First-principles data

Compound  Symmetry  System  Method  Volume [Å³ per atom]  experiment
O6RuSbTi  P312, trigonal  -  r2SCAN  11  -
AlCdSbTe  R3m, rhombohedral  -  r2SCAN+rVV10  32  -
Bi5Nb3O15  Pnc2  -  r2SCAN+rVV10  14  -
MgNiO7P2  C2, monoclinic  -  r2SCAN+U  11  -
B6Hf2Ta  P6/mmm, hexagonal  -  r2SCAN  10  -
Na10Sn12Sr  I-43m, cubic  -  r2SCAN+rVV10  30  volume = 30.69 Å³/atom (293 K, diffraction)
Ba3O7Sc2  I4/mmm, tetragonal  -  r2SCAN  16  -
CdHg2MgSe4  I-42m, tetragonal  -  HSE06  29  -
B2Ni4O25S6  P-3, trigonal  -  r2SCAN+U  11  -
In3MgSc4  I4/mmm, tetragonal  spin-unpolarized  r2SCAN  22  -
BiClF2  P21/m  -  r2SCAN+rVV10  17  -
Ir2La5  C2/c, monoclinic  -  r2SCAN  31  -
SrSm2O4  Fd-3m  -  r2SCAN  18  -
Ba3O8Ti3  C2/m, monoclinic  -  HSE06  14  -
AgGaSSe  Cc, monoclinic  -  r2SCAN+rVV10  23  -
AsGe3P2  C2/m, monoclinic  -  r2SCAN+D4  22  -
Y2Mg3Zn3  R3m  -  r2SCAN  21  -
B4Co5Nd2  Fmmm, orthorhombic  -  r2SCAN  12  -
Hg3SSe2  Cc, monoclinic  -  r2SCAN+rVV10  28  -
AgGa5S8  P-42m, tetragonal  -  r2SCAN  22  -
ordered Ge0.75Si0.25O2  P3221, trigonal  -  r2SCANh  13  -
scheelite-type calcium selenate  -  -  r2SCAN+rVV10  12  -
FNbO4Zr  Cc, monoclinic  -  r2SCAN  13  -
chromium(IV) oxide  Pnma, orthorhombic  -  r2SCAN+U  10  CrO2 (P42/mnm): volume = 9.50 Å³/atom (diffraction)